Task: estimate the revPBE+D3 result for B1 BaSe.
Answer: lattice constant a 6.573 Å
When BaSe (Fm-3m) is measured, a = 6.6 Å (cubic, 298 K).

Task: estimate the LAK result for K₃B₆O₁₀Br (R3m, no. 160).
Answer: lattice constant a 10.109 Å and lattice constant c 8.840 Å
Experimentally, it has a = 10.115, c = 8.859 Å (single crystal).

Q: What does r2SCAN give for alpha-Sm (R-3m)?
A: The longitudinal speed of sound is 2.95 km/s, the transverse speed of sound is 1.74 km/s and the Debye temperature is 176 K.
In experiments on Sm (R-3m), the longitudinal speed of sound is 2.875 km/s (293 K), the transverse speed of sound is 1.64 km/s and the Debye temperature is 169 K (compiled low-temperature limit).

Task: estimate the LDA result for 1T-ZrS₂.
Answer: static dielectric constant 36.9
Experiment gives it a static permittivity of 34.5 (in the basal plane, infrared reflectivity).

Q: What does PBEsol give for tetragonal TlS (I4/mcm, no. 140)?
A: The lattice constant a is 7.711 Å and the lattice constant c is 6.812 Å.
Measurements on it find a = 7.77, c = 6.79 Å (TlSe type, normal conditions).

Q: What does LC-ωPBE give for Ba2CuTeO6 (C2/m) (on the r2SCAN structure)?
A: The theoretical least direct gap is 8.74 eV.

Q: What does MS2 give for Cs2CdGe3Se8 (P212121)?
A: The volume is 33.2 Å³ per atom.
In the lab, it shows a volume of 31.10 Å³/atom (293 K, diffraction).

Task: estimate the optB86b-vdW result for rock-salt NaBr (Fm3̄m, no. 225).
Answer: formation energy -1.63 eV per atom
Measurements on NaBr (Fm-3m) find a formation enthalpy of -86 kcal/mol (298 K).

Task: estimate the LAK result for langbeinite-type Tl₂Cd₂(SO₄)₃.
Answer: formation energy -1.58 eV per atom

Task: estimate the r²SCANh result for Sr2SnSe5 (P21212) (on the r2SCAN+rVV10 structure).
Answer: theoretical least direct gap 1.88 eV

Q: What does revPBE give for BaCuB₂O₅ (C2, no. 5) (remark: in its own antiferromagnetic order)?
A: The magnetic moment is 0.00 μB per atom.

Task: estimate the r²SCAN+rVV10 result for chalcopyrite ZnSnSb₂.
Answer: volume 31.1 Å³ per atom

Task: estimate the PBEsol result for 2H-SnS₂ (P3̄m1, no. 164) (remark: the highest polar mode's).
Answer: TO phonon at Γ 339 cm⁻¹

Q: What does LDA give for YbAs (Fm-3m)?
A: The magnetic moment is 0.00 μB per atom.

Q: What does LAK give for Tl₄CdI₆ (P4/mnc, no. 128)?
A: The lattice constant a is 9.581 Å and the lattice constant c is 9.968 Å.
When it is measured, a = 9.232, c = 9.601 Å (293 K, diffraction).

Task: estimate the HISS result for zinc-blende ZnSe (F4̄3m, no. 216) (r2SCAN-optimized structure).
Answer: theoretical band gap 2.86 eV
Experiment gives it a band gap of 2.7 eV (zincblende, 298 K).

Q: What does r²SCAN+D4 give for L12 Pd₃Sn?
A: The volume is 15.9 Å³ per atom.
In the lab, it shows a volume of 15.61 Å³/atom (diffraction).

Q: What does r²SCAN+U give for Mn2Mo3O8 (P63mc)?
A: The theoretical band gap is 1.98 eV.

Task: estimate the rVV10 result for hexagonal YAlO₃ (P6₃/mmc, no. 194).
Answer: formation energy -3.45 eV per atom
Experiment gives YAlO3 (perovskite, Pnma) a formation enthalpy of -1813.4 kJ/mol (298 K).

Q: What does PBE give for BaEr₂CuO₅ (Pnma, no. 62) (remark: in its own antiferromagnetic order; 4f moments left out)?
A: The magnetic moment is 0.00 μB per atom.

Q: What does vdW-DF2 give for ThOTe (P4/nmm) (remark: it relaxed far from the starting structure)?
A: The lattice constant a is 4.131 Å and the lattice constant c is 9.359 Å.
In the lab, it shows a = 4.12, c = 7.56 Å (PbFCl type, X-ray diffraction).

Task: estimate the G₀W₀@r²SCAN result for Li₂ZnSnSe₄ (Pc, no. 7) (r2SCAN-optimized structure).
Answer: theoretical least direct gap 3.15 eV
In experiments on it, the band gap is 2.0 eV (powder, diffuse reflectance).

Task: estimate the PBE0 result for spinel ZnCr₂S₄ (Fd3̄m, no. 227).
Answer: lattice constant a 10.009 Å
Experimentally, ZnCr2S4 (Fd-3m) has a = 9.983 Å (spinel).

Task: estimate the r²SCAN+D3, Reuss's bound, as under hydrostatic pressure result for BaV₂O₆·H₂O (P2₁2₁2₁, no. 19).
Answer: bulk modulus 32 GPa